Simulation summary

LiBiF6 (space group P312) by PET-MAD-S 1.6 (machine-learned potential) (remark: without LO-TO splitting) → maximum zone-center phonon frequency (no LO-TO splitting) 545 cm⁻¹
eta-AuSn4 (space group #68), +1.6% (001) biaxial strain by AM05 → atomic volume 25.2 Å3/atom [experimental value: unstrained AuSn4 (Aea2): volume 24.84 Å³/atom (diffraction)]